Calculated properties

| formula | space group | case | functional | volume [Å³/atom] | lab value |
|---|---|---|---|---|---|
| C1 Ta1 V1 | P3m1 | - | vdW-DF-C09 | 12.2 | - |
| pseudobrookite-type MgTi$_2$O$_5$ | - | +0.5% equibiaxial strain in (001) | GFN1-xTB (tight binding) | 10.0 | unstrained MgTi2O5 (Cmcm): volume = 11.37 Å³/atom (diffraction) |
| Co1 In2 Ni1 | P4/mmm | +1% equibiaxial strain in (100) | PET-OMat-S (machine-learned potential) | 15.6 | - |
| ordered In$_{0.5}$Ga$_{1.5}$O$_3$ | Cm | - | GFN1-xTB (tight binding) | 11.9 | - |
| Pb2B2O5 | P-1 | - | PBEsol | 13.9 | - |
| Hf1 O6 Sr2 Ti1 | P4/mmm | -1.5% uniaxial deformation along [100] | PBEsol | 12.7 | - |
| TiZrSe2Te2 | Pm | - | optB88-vdW | 27.3 | - |
| AlPO$_4$ tridymite | P6$_3$mc | - | PET-OMAD-S (machine-learned potential) | 17.8 | AlPO4 (P3121): volume = 12.89 Å³/atom (diffraction) |
| Cu2ZnSnSSe3 | Cm | +2% biaxial strain in the (001) plane | PBEsol | 22.2 | - |
| BaYAs | I4/mmm | - | PBE | 29.1 | - |
| 2H-WSe2 | P63/mmc | -1.5% uniaxial strain along [0001] | PET-OMat-S+D3(BJ) (machine-learned potential) | 19.7 | unstrained WSe2 (P63/mmc): volume = 20.15 Å³/atom (diffraction) |
| Mo1 Re1 Te4 | P-6m2 | under 8 GPa pressure | rev-vdW-DF2 | 22.2 | - |
| Si2 Ta1 Ti1 | P-6m2 | -2.4% equibiaxial strain in (010) | PBEsol | 15.1 | - |
| Al4PAs3 | I-42m | - | PBE | 22.8 | - |
| TiNbC2 | P4/mmm | - | PET-OMat-S (machine-learned potential) | 10.9 | - |
| ordered Mg$_{0.6}$Zn$_{0.4}$S | Immm | -1% uniaxial deformation along [010] | PBE | 17.5 | - |
| ZnGa2 | P4/mmm | - | LDA | 16.5 | - |
| Co3 Ge1 Ni5 Si3 | Pm | - | LDA | 10.4 | - |
| Al2 O6 Sr1 Zr1 | R32 | - | PBE | 10.5 | - |
| C1 Hf2 Si1 | Pmmn | - | PET-OMAD-S (machine-learned potential) | 15.3 | - |
| ordered Ge$_{0.25}$Si$_{0.75}$ | P3m1 | under 8 GPa pressure | Tersoff (force field) | 19.2 | - |
| C1 Hf2 Mo1 N2 | P3m1 | -1% equibiaxial strain in (0001) | PBEsol | 11.0 | - |
| AgLi7O4 | Cm | - | rev-vdW-DF2 | 9.4 | - |
| PtTe2 | P-3m1 | - | LDA | 23.5 | volume = 24.43 Å³/atom (diffraction) |
| Ag1 Br4 Cu3 | P-43m | +1% equibiaxial strain in (001) | PBE | 25.6 | - |
| Hf1 O4 Ta1 | R-3m | -1.5% uniaxial deformation along [0001] | PET-MAD-S 1.6 (machine-learned potential) | 10.4 | - |
| W3Ge2Si4 | Cm | - | r2SCAN | 14.0 | - |
| 19H-SiC | P3m1 | - | WC | 10.4 | volume = 10.34 Å³/atom (diffraction) |
| Ba1 Pb1 Pt1 | P-6m2 | - | PBEsol | 29.5 | - |
| Ga3 Hf2 Mn1 | Pbcm | - | PBE | 17.3 | - |
| rutile HfO$_2$ | - | -2% uniaxial deformation along [100] | PBEsol | 12.3 | unstrained HfO2 (P21/c): volume = 11.53 Å³/atom (diffraction) |
| Ag6 Se5 Te1 | P3m1 | -1.5% equibiaxial strain in (0001) | MACE-MPA-0 (machine-learned potential) | 26.6 | - |